DFT results

With PET-OMat-S (machine-learned potential), we obtain for Cr2ZnN (space group P63/mmc) (remark: doubtful: it relaxed to a cell whose proportions differ from the given one's by over 8%) an isotropic shear modulus μ (Hill approximation) of 76.84 GPa, a Hill-averaged Young's modulus of 192.4 GPa, a C11 of 223.2 GPa, a C12 of 51.67 GPa, a C13 of 101.8 GPa and a C33 of 214.0 GPa.
With GLLB-SC, we obtain for Na2SiSe3 (space group Cmc2_1) (-1% biaxial strain in the (001) plane) a calculated band gap of 4.3 eV.
With PET-OMat-S (machine-learned potential), we obtain for intermetallic Ag7Pt2 (space group I4/mmm) a C44 of 45.56 GPa, a Poisson's ratio (Hill) of 0.370, a polycrystalline P-wave velocity of 3.550 km s⁻¹, a v_t (polycrystal) of 1.612 km s⁻¹ and a Θ_D (elastic) of 209.8 K.
Calculations on CFN (space group Pmmn) (at 1.5 GPa) with HSE06+D3 yield a m_e* of 0.67 mₑ.
With r2SCAN, we obtain for LiSc2BiO6 (space group R3) (R3 order with 75% unlike pairs) an atomic volume of 12 Å^3/atom.
With r2SCAN+rVV10, we obtain for intermetallic Ru3CoNiAl5 (space group P4mm) an atomic volume of 13 Å^3/atom.
With r2SCAN+rVV10, we obtain for a nanosheet of GeSeTe a work function Φ of 5.3 eV.
Calculations on Ca2ZrSnPN3 (space group Pm) with r2SCAN yield a formation enthalpy of -0.9 eV per atom.
With r2SCAN, we obtain for Li2Ta2Se3S (space group P3m1) a lowest zone-center optical phonon frequency (negative if imaginary) of 40.54 cm^-1.
With LAK, we obtain for Ru9Pt (space group P-6m2) (at 2.5 GPa) a calculated band gap of 0.0 eV.
With GW (G0W0@HSE06), we obtain for InNbO4 (space group P2/c) (+1% uniaxial strain along [010]) a calculated lowest direct band-gap energy E_dir of 5.329 eV and a median photon energy of the optical transitions of 9.349 eV.
With PBEsol, we obtain for Mg4ZnSeTe4 (space group I-4m2) an atomic volume of 31 Å^3/atom.
With PET-OMAD-S (machine-learned potential), we obtain for Cd3ZnS3Te (space group P3m1) (at 3 GPa) an atomic volume of 24 Å^3/atom.
With SevenNet-0 (machine-learned potential), we obtain for Sc2Re2BC2 (space group P1) (remark: without LO-TO splitting) a top zone-centre optical mode of 757 cm^-1.
Calculations on Hg3SeTe2 (space group I-4m2) with r2SCAN yield a lowest zone-center optical phonon frequency (negative if imaginary) of 15.52 cm^-1.
With PBEsol, we obtain for PdSnTeSe3 (space group P21) a D(E) averaged from about 0.4 eV below to about 0.4 eV above E_F of 0.310 states/eV per atom.
Calculations on intermetallic NbPt8 (space group I4/mmm) with PET-OMat-S (machine-learned potential) yield a formation enthalpy of -0.4 eV per atom.
Calculations on BaSrTi2O6 (space group P4mm) (+0.8% biaxial strain in the (001) plane) with PBEsol yield a calculated lowest direct band-gap energy E_dir of 2.106 eV. When BaSrTi2O6 (alloy, Pm-3m) is measured, the smallest direct gap is 3.96 eV (film, optical transmittance).
Calculations on intermetallic Ti5Ir7 (space group P-3m1) with r2SCAN (remark: doubtful: it includes the strain energy of another functional's geometry) yield a formation enthalpy of -0.6 eV per atom.
With r2SCAN, we obtain for KSc2NbO6 (space group R3) a calculated band gap of 3.9 eV.
Calculations on intermetallic URhIn (space group P-62m) (+1.5% biaxial strain in the (0001) plane) with PBEsol yield a magnetization M of 0.6 μB/atom.
With PET-MAD-S 1.6 (machine-learned potential), we obtain for ordered Sr2Zn0.5Cd0.5 (space group P4/nmm) a lowest zone-center optical phonon frequency (negative if imaginary) of 20.72 cm^-1.
With PBEsol, we obtain for the strontium cadmium copper arsenide SrCdCu2As2 (space group P-3m1) an atomic volume of 19 Å^3/atom.
With LDA, we obtain for intermetallic Fe3CoPdMn (space group P3m1) (at 20 GPa) a magnetization M of 1.8 μB/atom.